First-principles data

SevenNet-0 (machine-learned potential) gives ordered NiSi0.5Ge0.5 (#26) an average volume per atom of 13 Å³ per atom.
PBE gives Al3Sn (#65) an average volume per atom of 20 Å³ per atom.
PBEsol gives TiZrPb2O6 (#107) (+1.5% equibiaxial strain in (001)) a frequency of the lowest Γ-point optical mode (negative values denote imaginary frequencies) of -50.58 cm^-1, an average high-frequency dielectric constant of 6.951, a directionally averaged long-wavelength refractive index of 2.636 and a birefringence n∥ − n⊥ relative to the optic axis of -0.032. Measurements on PbZr0.5Ti0.5O3 (alloy, P4mm) find a refractive index of 2.54 (film, ellipsometry at 633 nm). Measurements on PbZr0.5Ti0.5O3 (perovskite, P4mm) find an electronic permittivity of 5.64 (film, spectroscopic ellipsometry).
PBE+D3(BJ) gives ReMoS2Se2 (#156) a lattice constant a of 3.185 Å, a unit-cell parameter c of 12.42 Å, a ρ_calc of 7.674 g/cm³ and a mean nearest-neighbour distance of 2.438 Å.
PBE gives WGeSi (#6) (+2% equibiaxial strain in (001)) an average volume per atom of 15 Å³ per atom.
PBE gives VNbTi2S8 (#47) an average DOS within approximately ±0.4 eV of the Fermi level of 0.480 states/eV per atom, a spin polarization around the Fermi energy of 23.22 % and a largest local magnetic moment (spin contribution) of 0.653 Bohr magnetons.
RPBE gives anti-NiAs-type NbN an average volume per atom of 11 Å³ per atom. Experimentally, it has a volume of 10.55 Å³/atom (diffraction).
r²SCAN gives alpha-Fe2O3 (#167) (+4.5% equibiaxial strain in (0001)) (remark: doubtful: the run may have ended in a false, metastable or unconverged electronic or spin state) a calculated energy gap of 1.3 eV. Experiment gives Fe2O3 (hematite, R-3c) a band gap of 2.1 eV (n-type).